sodium bisulfide (P4/nmm) / PBE0@PBE / theoretical smallest direct gap: 5.136 eV
SrPbSn2O6 (P4/mmm), on the lattice of SrCaSn2O6 / HSE06@PBE / theoretical smallest direct gap: 3.967 eV
Si3C5 (P-43m) / LAK / theoretical smallest direct gap: 2.254 eV
2H-SnS2 (P-3m1), +1.8% shear strain between [1-100] and [0001] / GW (G0W0 from PBE) / theoretical smallest direct gap: 2.488 eV; vs expt.: unstrained SnS2 (P-3m1): smallest direct gap 2.88 eV (optical measurement)